First-principles data

MnPtTe2 (space group Imm2), +3.6% biaxial strain in the (001) plane; PET-OMat-S (machine-learned potential); volume: 22.9 Å^3/atom
wurtzite gallium arsenide (space group P6_3mc), +0.75% biaxial strain in the (0001) plane; GFN1-xTB (tight binding); volume: 24.3 Å^3/atom; vs expt.: unstrained GaAs (F-43m): volume 22.59 Å³/atom (diffraction)
Er2EuRu2Ga3 intermetallic (space group Cmcm); PBE+U; volume: 21.1 Å^3/atom
FeAu4 intermetallic (space group R-3m); EAM (force field); volume: 15.9 Å^3/atom